Computed values

Task: estimate the r²SCAN+D3(BJ) result for O2SnZn [P4mm, No. 99].
Answer: formation energy -1.28 eV per atom

Task: estimate the DFT-PBE result for AuGaSeTe [I212121, No. 24] (remark: doubtful: it includes the strain energy of another functional's geometry).
Answer: formation energy -0.27 eV per atom

Task: estimate the PET-MAD-S 1.6 (machine-learned potential) result for alpha-Cd3O6Te (+3% biaxial strain in the (010) plane).
Answer: elastic strain energy 13.55 meV atom⁻¹ and avg. in-plane stress (+ = tension) 5.551 GPa

Task: estimate the DFT-r2SCAN result for GePd2Pt2Si [Cm, No. 8] (-2.4% uniaxial strain along [010]).
Answer: volume per atom 15.9 Å³/atom

Task: estimate the DFT-PBEsol result for Hf2O9Pb3Zr [Pmm2, No. 25].
Answer: formation energy -2.55 eV per atom

Task: estimate the DFT (LDA) result for Mg5S6Zn [R3, No. 146].
Answer: calculated band gap 3.09 eV

Task: estimate the DFT (LDA) result for GaGe2S5Sb [P3m1, No. 156] (remark: doubtful: it includes the strain energy of another functional's geometry).
Answer: formation energy -0.41 eV per atom

Task: estimate the PET-OMat-S (machine-learned potential) result for NbO4V [Cmmm, No. 65] (+1.6% biaxial strain in the (001) plane, other dimensions held).
Answer: elastic strain energy 6.957 meV atom⁻¹ and avg. in-plane stress (+ = tension) 5.726 GPa

Task: estimate the DFT-PBEsol result for MgO5Zn4 [I-4m2, No. 119] (-0.75% uniaxial strain along [001]).
Answer: elastic strain energy 0.156 meV atom⁻¹

Task: estimate the DFT (LDA) result for S5Se3Sn4 [P3m1, No. 156] (+1% biaxial strain in the (0001) plane).
Answer: elastic strain energy 2.035 meV atom⁻¹ and avg. in-plane stress (+ = tension) 1.407 GPa

Task: estimate the DFT-PBEsol result for a sheet of SSeV.
Answer: highest spin magnetic moment among all atomic sites 0.769 μB

Q: What does DFT-PBEsol give for 18R-SZn?
A: The volume per atom is 19.2 Å³/atom.
As measured, SZn (10-layer polytype, P63mc) has a volume of 19.76 Å³/atom (diffraction).

Task: estimate the SevenNet-0 (machine-learned potential) result for IrMn3N [Pm-3m].
Answer: formation energy -0.17 eV per atom

Task: estimate the DFT-PBEsol result for a sheet of NbSe4W.
Answer: nearest-neighbor distance averaged over all atoms 2.536 Å, out-of-plane distance between the outermost atoms 3.399 Å, a 3.353 Å, lattice parameter b 5.803 Å and avg. NN distance at the Se site (3 neighbors) 2.554 Å

Q: What does SevenNet-l3i5 (machine-learned potential) give for Mg3CdZn4O8 [Pm]?
A: The B0 is 118 GPa.

Task: estimate the EAM (force field) result for Co3Fe3Ni5Pt [Pm, No. 6].
Answer: polycrystalline shear modulus in the Voigt-Reuss-Hill approximation 59.36 GPa, VRH-averaged elastic modulus E 159.5 GPa, VRH Poisson's ratio 0.344, polycrystalline longitudinal sound velocity 4.941 km/s, polycrystalline shear wave velocity 2.411 km/s and Debye temperature ΘD from the average sound velocity 359.5 K

Task: estimate the DFT-PBEsol result for Ge.
Answer: DOS within ~0.2 eV of EF 0.018 states/eV per atom, polycrystalline shear modulus in the Voigt-Reuss-Hill approximation 48.07 GPa, VRH-averaged elastic modulus E 116.6 GPa, elastic stiffness c11 114.7 GPa, elastic stiffness c12 43.96 GPa and elastic stiffness c44 59.01 GPa
As measured, it has a shear modulus of 53.82 GPa (298 K, quasi-isotropic), a Young's modulus of 131.9 GPa (298 K), a C11 of 128.5 GPa (300 K), a C12 of 48.8 GPa (diamond structure, elastic wave velocity) and a C44 of 67.1 GPa (single crystal, 298 K).

Task: estimate the DFT-PBEsol result for GeO6PbSiSr [Pmmm, No. 47] (+3% biaxial strain in the (001) plane, other dimensions held).
Answer: nearest-neighbor distance averaged over all atoms 2.032 Å, minimum first-shell distance around O 1.839 Å and longest O bond length in the first coordination shell 1.961 Å

Q: What does MACE-MPA-0 (machine-learned potential) give for AlCaGe [P-6m2, No. 187] (remark: without LO-TO splitting)?
A: The maximum zone-center phonon frequency (no LO-TO splitting) is 344 1/cm.

Task: estimate the DFT-PBE result for Mo3Ti [Pm-3n].
Answer: density ρ 8.695 g/cm^3, nearest-neighbor distance averaged over all atoms 2.596 Å, a 5.043 Å and avg. NN distance at the Ti site (12 neighbors) 2.819 Å

Q: What does rev-vdW-DF2 give for W2Se3Te [P3m1] (-3% uniaxial strain along [11-20])?
A: The a is 3.347 Å, the unit-cell edge length c is 13.42 Å, the density ρ is 9.508 g/cm^3, the nearest-neighbor distance averaged over all atoms is 2.567 Å, the minimum first-shell distance around W is 2.535 Å and the longest W bond length in the first coordination shell is 2.728 Å.

Q: What does PBE+D3(BJ) give for SeTeZr [P3m1, No. 156] (at 2 GPa)?
A: The volume per atom is 24.9 Å³/atom.

Q: What does CHGNet 0.3.0 (machine-learned potential) give for NiRu [P4/mmm] (remark: without LO-TO splitting)?
A: The maximum zone-center phonon frequency (no LO-TO splitting) is 181 1/cm.

Task: estimate the DFT-PBEsol result for Y2InGaS6 [P-6m2] (remark: doubtful: the gap is so narrow that the bands may be inverted).
Answer: electron band mass 0.16 m_0